Computed values

formula  symmetry  case  functional  remark  result  expt.
Mn3Co4Al  Im-3m  (211) surface  r2SCAN  -  surface formation energy 2.67 J/m2  -
NdCoSi2  No. 63  -  r2SCAN  -  formation energy from the elements -0.71 eV/atom  -
CaPd4Sb2  No. 136  -  r2SCAN  -  mean atomic volume 19.5 Å³/atom  -
Ti4Ni2O  Fd-3m  (100) surface  PET-MAD  -  MLIP molecular adsorption energy of CO (MLIP-relaxed structures) -4.40 eV  -
Sc3Rh4Si4  No. 71  -  r2SCAN  -  E_surf for the lowest-energy termination of the most easily formed face 1.57 J/m2; WF of the most easily formed facet in its most stable termination 4.27 eV  -
zinc blende AlP  -  -  HSE06+D3  -  mean atomic volume 19.9 Å³/atom  -
Pb2WO5  C2/m  -  G0W0@r2SCAN  -  quasi-particle gap from single-shot GW 4.54 eV  optical gap = 3.9 eV (at an unstated temperature, by ultraviolet and visible reflectance, on a powder)
Co(HCO2)2·2H2O  P21/c  -  r2SCAN+U  -  density 2.17 g/cm^3; formation energy ΔE_cp relative to the most competing phases 75 meV per atom  -
Dy3Lu2Te7  No. 12  -  r2SCAN  4f moments left out  net spin moment 0.00 μB per atom  -
Bi3SbTe6  R-3m  -  HSE06+D3  -  mean atomic volume 31.8 Å³/atom  -
Ag8In8AsTe15  No. 5  -  HSEsol  -  net spin moment 0.00 μB per atom  -
Mg5Pd  No. 189  -  r2SCAN  -  formation energy from the elements -0.23 eV/atom  -